Q: What does r2SCAN+U give for CuORb (I4/mmm, tetragonal)?
A: The mass density is 4.20 g/cm³ and the E<sub>hull</sub> (compound itself excluded from the hull) is -57 meV per atom.

Q: What does PBEsol+DMFT at 600 K with no U on the anions, paramagnetic, at long wavelengths give for Bi<sub>3</sub>FeO<sub>6</sub> (Cmc2<sub>1</sub>, orthorhombic)?
A: The long-wavelength index of refraction from dynamical mean-field theory is 2.58.

Task: estimate the HSE06 result for GaS (Pnnm) (temperature: 300).
Answer: κ<sub>L</sub>,c (300 K, BTE, HSE06) 13.24 W/mK
As measured, GaS (P63/mmc) has a thermal conductivity of 10 W/(m K) (single crystal, in the basal plane, 295 K, steady-state heat flow).

Task: estimate the r2SCANh result for PTO (R3m, rhombohedral).
Answer: high-frequency relative permittivity 6.22 and lowest optical phonon frequency at Γ 56 1/cm
When PbTiO3 (P4mm) is measured, the electronic permittivity is 6.25.

Q: What does r²SCAN give for Li<sub>3</sub>N<sub>6</sub>O<sub>10</sub>Y<sub>13</sub> (R-3m, rhombohedral)?
A: The smallest principal plasma frequency ħω_p is 0.02 eV, the ratio of the second-largest to the largest principal plasma energy is 1, the solar absorption efficiency of a flat surface is 45 %, the light transmittance τ<sub>v</sub> of a layer of thickness 10 nm under daylight illumination is 97 %, the plasmonic quality factor −ε<sub>1</sub>/ε<sub>2</sub> at 633 nm is 2.43 and the reflectance at 633 nm is 44 %.

Q: What does r²SCAN give for ordered Ge<sub>0.5</sub>Si<sub>0.5</sub>O<sub>2</sub> (I-4, tetragonal)?
A: The ΔE<sub>f</sub> is -2.37 eV per atom.

Task: estimate the r2SCAN+rVV10, for the best-conducting or the mean polarisation result for S<sub>2</sub>TaTl<sub>3</sub> (R3m, rhombohedral) (remark: above a zero of ε1 at 4.73 eV that is too damped to count).
Answer: lowest plasmon energy for the most conductive or the average polarisation 10.97 eV

Q: What does HSE06 give for tetragonal CuAu2TaTe4 (P-42m, tetragonal)?
A: The calculated minimum direct energy gap is 1.95 eV, the mass density is 7.94 g/cm³ and the E<sub>hull</sub> (compound itself excluded from the hull) is -3 meV per atom.

Task: estimate the HSEsol result for Al<sub>3</sub>GeLiSb<sub>2</sub> (Imm2, orthorhombic).
Answer: ΔE<sub>f</sub> -0.26 eV per atom

Q: What does r²SCAN give for Al<sub>2</sub>LuO<sub>6</sub>Sc (Pmn2<sub>1</sub>, orthorhombic)?
A: The magnetic moment per atom is 0.00 μ_B/atom.

Task: estimate the Meep, on r2SCAN result for B<sub>12</sub>Ti (Fm-3m, cubic).
Answer: WGP extinction ratio at 365 nm 32.5 dB and TM transmittance of the wire-grid polarizer at 365 nm 64 %

Q: What does r2SCAN+rVV10 give for CsSnTeF (P4mm)?
A: The mass density is 4.61 g/cm³, the E<sub>hull</sub> (compound itself excluded from the hull) is 146 meV per atom and the E<sub>coh</sub> is 3.35 eV per atom.

Task: estimate the HSE06 result for Al<sub>2</sub>Au<sub>3</sub>CuGa<sub>2</sub>Te<sub>8</sub> (P-4, tetragonal).
Answer: calculated VBM–CBM gap 0.98 eV

Task: estimate the PBEsol result for N<sub>2</sub>SY<sub>3</sub> (P-3m1, trigonal) (wavelength: 555, thickness: 200).
Answer: colour coordinate a* 10, b* -17, chroma √(a*² + b*²) 20, solar absorption efficiency of a flat surface 57 %, light transmittance τ<sub>v</sub> of a layer of thickness 200 nm under daylight illumination 13 % and width of the energy window where the principal components of Re ε differ in sign 0.45 eV

Q: What does r2SCAN+rVV10 give for MgSc2S3 (Immm)?
A: The B<sub>0</sub> is 99 GPa.

Q: What does r²SCAN give for BaBiRb (P-62m, hexagonal)?
A: The magnetic moment per atom is 0.00 μ_B/atom.